DFT results

Calculations on a free-standing 2D crystal of WReSe4 (space group Cm, No. 8) (1L) with optB88-vdW (remark: doubtful: it includes the strain energy of another functional's geometry) yield a ΔHf of -0.23 eV atom⁻¹.
With PBEsol, we obtain for CdCuS2 (space group P3m1) an a of 3.807 angstrom, a c of 6.507 angstrom, a theoretical density of 4.881 g cm⁻³, a ⟨dNN⟩ of 2.318 angstrom and a minimum distance between any two atoms of 2.254 angstrom.
Calculations on B at the Ga position in zincblende gallium arsenide (space group F-43m, No. 216) (sublattice concentration 1/16) with HSE06@PBE yield a theoretical maximum gap around the Fermi energy of 1.309 eV and a theoretical occupied-unoccupied gap of 1.309 eV. Measurements on undoped GaAs (F-43m) find a band gap of 1.43 eV (bulk).
Calculations on IrPtGeSi (space group Pmc21) with MACE-MPA-0 (machine-learned potential) yield a lowest optical phonon frequency at Γ (imaginary shown as negative) of 45.62 1/cm.
With PBE, we obtain for the (100) surface of IrCo6 (space group C2/m) (12.4 Å film) a magnetic moment of 1.49 μB per atom.
With LAK, we obtain for Cl at the O position (site 6 of 8) in HfTiV2O8 (space group Pm, No. 6) (12.5% Cl doping) an electronic DOS in a window of about ±0.4 eV centered on the Fermi energy of 0.119 states/eV per atom, a spin polarization near the Fermi level of 100 %, a net magnetic moment of the simulation cell (spin only) of 3 μB and a highest spin magnetic moment among all atomic sites of 1.648 μB.
With LDA, we obtain for NbW (space group Cmme) an electronic DOS in a window of about ±0.2 eV centered on the Fermi energy of 0.638 states/eV per atom.
Calculations on a free-standing 2D crystal of Hf2TeSeS2 with MACE-MPA-0 (machine-learned potential) yield a mixing enthalpy ΔH_mix with respect to HfSeS and HfTeS in the same 2D structure of -1.821 meV per atom.
With rev-vdW-DF2, we obtain for a sheet of 3R-WS2 (space group R3m) (3 layers) an energy of cleavage of 0.38 J m⁻².
Calculations on the (11-20) surface of CdHgSeTe (space group P3m1) (9.1 Å film) with PBE yield a theoretical lowest direct bandgap of 0.975 eV.
Calculations on the (11-20) surface of Cr3Te2Se (space group P-6m2) (3.8 Å film) with SevenNet-l3i5 (machine-learned potential) yield a specific surface energy of 0.26 J m⁻².
Calculations on a (0 0 1) slab of rutile titanium dioxide (space group P4_2/mnm, No. 136) (11.7-Å-thick slab) with LDA yield a CBM depth below vacuum of 4.10 eV. In the lab, TiO2 (rutile, P42/mnm) shows an electron affinity of 4 eV.
With PBE, we obtain for the (11-20) surface of Au6Cu (space group R-3m) (7.3 Å film) a ⟨dNN⟩ of 2.750 angstrom, a distance between the top and bottom atomic planes of the slab of 5.725 angstrom and a minimum distance between any two atoms of 2.542 angstrom.
With PBEsol, we obtain for Pb at the Sn position (10-fold site) in ZrTiSn2 (space group Pmn2_1, No. 31) (sublattice concentration 1/16) an electronic DOS in a window of about ±0.4 eV centered on the Fermi energy of 0.542 states/eV per atom.
With PBE, we obtain for Hf2AsO2Br (space group P2_1, No. 4) a cell volume per atom of 16.7 A^3/atom.
Calculations on N at the O position (3-fold site) in zirconia (space group Pca2_1, No. 29) (sublattice concentration 1/16) with r2SCAN (remark: doubtful: two programs disagree under PBEsol) yield a highest spin magnetic moment among all atomic sites of 0.649 μB.
Calculations on a (11-20) slab of CuPt-type InAlP2 (12.1-Å-thick slab) with r2SCAN+SOC (remark: doubtful: it includes the strain energy of another functional's geometry) yield a specific surface energy of 0.81 J m⁻².
With LDA, we obtain for a (1 1 0) slab of HfW (space group Pm-3m, No. 221) (11.6-Å-thick slab) a theoretical energy gap of 0.00 eV.
Calculations on a (1 0 0) slab of lanthanum silver oxysulfide (space group P4/nmm, No. 129) (8.2-Å-thick slab) with PBE yield a VBM depth below vacuum of 4.09 eV.
Calculations on zinc-blende AlAs (space group F-43m) with PBE yield a cell volume per atom of 23.6 A^3/atom. As measured, it has a volume of 22.67 Å³/atom (diffraction).
Calculations on In6Ga2As7N (space group Pm, No. 6) with PBEsol yield a ΔHf of -0.10 eV atom⁻¹.
Calculations on a sheet of Sb2Se2Te (space group R3m) (1 layer) with HSE06@PBE (remark: doubtful) yield a CBM depth below vacuum of 3.96 eV.
Calculations on Sb2SSeTe (space group R3m, No. 160) with PBE+D3(BJ) yield a ΔHf of -0.20 eV atom⁻¹.
With PBEsol, we obtain for neutral Ni on the S site in millerite (nickel(II) sulfide) (space group R3m, No. 160) (30-atom simulation cell) an electronic DOS in a window of about ±0.4 eV centered on the Fermi energy of 0.587 states/eV per atom.